DFT results

formula  space group  system  method  remark  result  measured
CdI2-type VBr2  P-3m1  sheet, 2 layers  LAK  not the ground state  largest on-site spin moment 2.692 μB  -
Na3Ca2TaO6  Fddd  Cl substituting for O (site 1 of 2), 1 in 12  HLE17  doubtful: differences from other cells or methods may come from unequal k-meshes, smearings or other settings  largest on-site spin moment 0.773 μB  -
ThNpO2Se2  Imma, No. 74  -  TASK  -  largest on-site spin moment 3.306 μB  -
Nb6Mn3O11  P-3m1  -  DFT-PBEsol  not the ground state; doubtful: the moment doesn't fit the electron count, so bands are partly filled on this k-mesh  largest on-site spin moment 4.196 μB  -
Mg2TaN3  C2/m, No. 12  Mo substitutional on Ta, 1 out of 6  DFT-PBEsol  doubtful: differences from other cells or methods may come from unequal k-meshes, smearings or other settings  largest on-site spin moment 0.176 μB  -
La2FeCoO6  R-3  -  PBEsol+SOC  -  largest on-site spin moment 3.577 μB; magnitude of the largest atomic orbital magnetic moment 0.049 μB  -
CsCuS  Cmcm, No. 63  neutral S-on-Cu antisite defect, supercell size: 36 atoms  hybrid DFT (HSE06)  -  largest on-site spin moment 0.228 μB  -
YMn2PN  Cmcm, No. 63  -  HISS  -  largest on-site spin moment 2.846 μB  -
huntite-type LaFe3B4O12  -  -  MVS  not the ground state  largest on-site spin moment 4.216 μB  -
GdAlO3 perovskite  Pnma  -  PBEsol+SOC  doubtful  largest on-site spin moment 6.743 μB; magnitude of the largest atomic orbital magnetic moment 0.015 μB  ordered moment 6.1 μB (for Gd, below 0.83 of the Néel temperature, neutron diffraction)
TlMnSbI6  P312, No. 149  neutral vacant I site, supercell size: 27 atoms  HSE06+SOC  -  largest on-site spin moment 4.554 μB; magnitude of the largest atomic orbital magnetic moment 0.015 μB  -
K3NaFeCl6  R-3c  -  DFT-PBEsol  -  largest on-site spin moment 3.498 μB  -
CrAuSe4  P2/m, No. 10  -  mBEEF  -  largest on-site spin moment 3.130 μB  -
V3WAl2C2  P3m1  Mn substituting for V (site 3 of 3), 1 in 12  hybrid DFT (HSE06)  -  largest on-site spin moment 3.336 μB  -
alpha-NiMoO4  C2/m, No. 12  -  DFT (LDA)  -  largest on-site spin moment 1.482 μB  ordered moment 1.62 μB (for Ni, 1.5 K, neutron powder diffraction)
FeAs2O  Pmc21  -  rVV10  -  largest on-site spin moment 2.879 μB  -
LiFeTi2O6  R3  -  TASK  not the ground state  largest on-site spin moment 4.240 μB  -
ordered MnAl2.5Ga0.5  Pnnm, No. 58  -  DFT (r2SCAN)  -  largest on-site spin moment 1.150 μB  -
(11-20)-oriented UV2O6 surface  P-31m, No. 162  9.9 Å thick film  DFT (r2SCAN)  -  largest on-site spin moment 1.236 μB  -
MgMnAu14  P4/mmm  -  HSEsol  -  largest on-site spin moment 4.600 μB  -
BaCu3O4  Cmmm, No. 65  -  DFT (r2SCAN)  -  largest on-site spin moment 0.567 μB  -
CrAsSe  P213  -  mBEEF  -  largest on-site spin moment 3.130 μB  -
(11-20)-oriented TlMnVCl6 surface  P312, No. 149  6.3 Å thick film  DFT (r2SCAN)  -  largest on-site spin moment 4.409 μB  -
(0 0 1)-oriented Pd2Ni surface  Immm, No. 71  12.2 Å thick film  HISS  doubtful: the cells may be in different spin or electronic states, so their differences needn't come from the stated change  largest on-site spin moment 1.618 μB  -
(1 0 0)-oriented Sr2GdO4 surface  Pbam, No. 55  9.2 Å thick film  hybrid DFT (HSE06)  -  largest on-site spin moment 6.841 μB  -
xenotime-type HoAsO4  -  -  hybrid DFT (HSE06)  -  largest on-site spin moment 3.938 μB  -
(1 0 0)-oriented Fe2PdNi surface  I4/mmm, No. 139  5.4 Å thick film  hybrid DFT (HSE06)  -  largest on-site spin moment 3.425 μB  -
NaCuMnSe2  Cm, No. 8  -  DFT (r2SCAN)  -  largest on-site spin moment 4.267 μB  -
NaFeO6I  P312  (11-20) surface, 5.0 Å film  DFT-PBEsol  -  largest on-site spin moment 2.593 μB  -
Mg3MnO4  I4/mmm, No. 139  -  BEEF-vdW  not the ground state  largest on-site spin moment 4.470 μB  -
(1 1 0)-oriented NbMnCoGa surface  F-43m, No. 216  4.2 Å thick film  hybrid DFT (HSE06)  -  largest on-site spin moment 3.699 μB  -
Ba2TiMnSe6  -  (10-10) slab, thickness ≈ 12 Å, S substituted for the outermost Se  HISS  -  largest on-site spin moment 3.647 μB  -